Calculated properties

| compound | symmetry | case | method | cell volume per atom [A^3/atom] | experiment |
|---|---|---|---|---|---|
| HfCu2P2 | P-3m1, No. 164 | at 4 GPa | r2SCAN-L | 14.9 | - |
| GeS2 | I-42d, No. 122 | - | HSE06 hybrid DFT | 24.6 | volume 22.88 Å³/atom (diffraction) |
| AlCuNiZr | F-43m, No. 216 | +1.5% biaxial strain in the (001) plane | HSE06 hybrid DFT | 14.7 | - |
| ZrIrBi | F-43m | - | PET-OMAD-S (machine-learned potential) | 21.9 | - |
| Zn3CdMg2Te6 | P3m1, No. 156 | - | DFT-LDA | 30.2 | - |
| ZnAgNiSr | R3m, No. 160 | - | HSE06 hybrid DFT | 22.1 | - |
| AlAu2Ti | Fm-3m, No. 225 | - | DFT-LDA | 15.9 | - |
| Ga5CuY | P4/mmm, No. 123 | - | mBEEF | 17.7 | - |